Computed values

HfSnS3O (Cm) by PBE (remark: doubtful: the cell and its end members may not have kept one structure) -> enthalpy of mixing ΔH_mix from the P-421m end members HfSnO4 and HfSnS4 30.74 meV/atom
In4Se3S (Cm), sheet, 1 layer by PBE+D3(BJ) -> me* 0.20 m_e
Mg3AlSi8 (R-3m) by r2SCAN (remark: doubtful: the cell and its end members may not have kept one structure) -> enthalpy of mixing ΔH_mix from the R-3m end members MgSi2 and AlSi2 8.749 meV/atom
ordered Hf0.25Ti0.75Si0.75Ge0.25 (Pm, no. 6) by PBE -> mean atomic volume 15.8 Å^3/atom
tin(IV) selenide (Fd-3m, no. 227) by PW91 -> calculated band gap Eg 0.36 eV [experiment: SnSe2 (P-3m1): band gap = 1.02 eV]
NaAg3Li4S4 (P-43m, no. 215) by PET-OMAD-S (machine-learned potential) -> incompressibility 51 GPa
magnesium silicon nitride(11-20) slab (R3m, no. 160), thickness t = 9.3 Å by HSE06@PBE -> calculated band gap Eg 2.84 eV [experiment: bulk MgSiN2 (Pna21): band gap = 5.6 eV (X-ray emission and absorption)]
Ta6CN2 (P312, no. 149) by PET-MAD-S 1.6 (machine-learned potential) -> vt (polycrystal) 2.814 km s⁻¹, Debye characteristic temperature from elastic data 392.8 K
ordered AlAs0.75P0.25 (P-43m, no. 215) by PBEsol -> me* 0.30 m_e
S (P3121), As substituting for S, under +1.5% of biaxial strain in the (0001) plane, 1 in 24 by LDA -> cell spin magnetic moment 1 Bohr magnetons, largest single-site spin moment (m_max) 0.251 Bohr magnetons
NaAgCl2 (P3m1, no. 156), Cd_Na (site 2 of 3), 11.1% Cd doping by vdW-DF-C09 (remark: doubtful: the moment doesn't fit the electron count, so bands are partly filled on this k-mesh) -> cell spin magnetic moment 0.778 Bohr magnetons, largest single-site spin moment (m_max) 0.405 Bohr magnetons
copper chromium disulfide (R3m, no. 160), S_Cu⁰, 28-atom simulation cell by PBEsol -> calculated HOMO-LUMO gap 0.000 eV
rock-salt strontium monoselenide (Fm-3m, no. 225) by r2SCAN -> calculated band gap Eg 2.65 eV [experiment: band gap = 3.81 eV (single crystal, optical spectra)]
GST-124 (R3m, no. 160), free-standing 2D crystal, 1-layer slab by rev-vdW-DF2 -> average distance from each atom to its closest neighbor 2.974 Å, z_max − z_min of the atomic positions 11.14 Å, unit-cell edge length a 4.231 Å
Zn6SSe5(010) slab (Cm, no. 8), thickness t = 12.1 Å by PBE -> EA 4.02 eV
MnCo2 (P-3m1), (0001) surface, 17.9 Å film by MS2 (remark: doubtful) -> vacuum work function 4.76 eV
Mn3Ge (Pm-3m), (111) surface, 6.2 Å film by PBE -> near-Fermi-level density of states (DOS, window half-width ≈ 0.2 eV) 1.255 states/eV per atom, degree of spin polarisation around EF -16.39 %, largest single-site spin moment (m_max) 2.316 Bohr magnetons
TiHf2C2N (I4mm, no. 107), V_N⁰, 30-atom simulation cell by RPBE -> near-Fermi-level density of states (DOS, window half-width ≈ 0.4 eV) 0.230 states/eV per atom
ordered FeS0.5Se0.5 (P4mm, no. 99), free-standing 2D crystal, 3 ML by rev-vdW-DF2 (remark: doubtful) -> vacuum work function 4.57 eV
ordered Hf0.25Ti0.75N (Cmmm, no. 65), O_N (next to 1 Hf and 5 Ti), 6.25% O doping by PBEsol -> near-Fermi-level density of states (DOS, window half-width ≈ 0.4 eV) 0.399 states/eV per atom
WMoS3Se (P3m1) by HSE06 -> calculated maximum gap around the Fermi energy 1.273 eV, calculated HOMO-LUMO gap 1.273 eV
VNbN2(11-20) slab (P3m1, no. 156), thickness t = 4.7 Å by PBEsol (remark: doubtful: it includes the strain energy of another functional's geometry) -> surface formation energy 1.50 J/m^2
Na2Li4InSb (R-3m, no. 166), Sb_Li⁰ (next to 3 In, 6 Li, 4 Na and 1 Sb), 32-atom simulation cell by PBE+D3 -> near-Fermi-level density of states (DOS, window half-width ≈ 0.4 eV) 0.253 states/eV per atom
trigonal tellurium(0001) slab, thickness t = 13.9 Å by PBE -> average distance from each atom to its closest neighbor 2.808 Å, vertical distance between the film's topmost and bottommost nuclei 11.11 Å, smallest interatomic separation 2.731 Å
NbMoPd2Si2(100) slab (Pmn21, no. 31), thickness t = 5.6 Å by PBE -> average distance from each atom to its closest neighbor 2.450 Å, vertical distance between the film's topmost and bottommost nuclei 4.054 Å, smallest interatomic separation 2.347 Å
bcc indium metal(110) slab, thickness t = 15.7 Å by LDA (remark: doubtful) -> near-Fermi-level density of states (DOS, window half-width ≈ 0.2 eV) 0.557 states/eV per atom
Be2ZnF6 (C222, no. 21) by r2SCAN -> crystal density 2.453 g/cm^3, average distance from each atom to its closest neighbor 1.584 Å, unit-cell edge length a 5.000 Å, b-axis length 9.360 Å, c-axis length 5.712 Å, Be–neighbour distance averaged over the 4 closest atoms 1.545 Å
Hf2CN (C2/m, no. 12), V_Hf⁰ (site 1 of 3), 24-atom supercell, elemental reference states by PBE -> formation energy E_f 5.95 eV
fluorite-type Al2Cu (Fm-3m, no. 225), V_Cu⁰, 24-atom simulation cell by vdW-DF-C09 -> near-Fermi-level density of states (DOS, window half-width ≈ 0.4 eV) 0.299 states/eV per atom
Al5InSb6 (P31m, no. 157) by LDA -> mean atomic volume 29.5 Å^3/atom
ordered Mg0.5Zn0.5O (P-6m2, no. 187), N_O (next to 3 Mg and 2 Zn), on 1 of 16 sublattice sites by PBE -> unit-cell edge length a 3.524 Å, c-axis length 4.318 Å, ⟨dNN⟩ (dopant site, 5-fold coordination) 2.074 Å, volumetric strain based on volume per atom 0.243 %
gahnite (Al2ZnO4) by PBE -> calculated band gap Eg 3.84 eV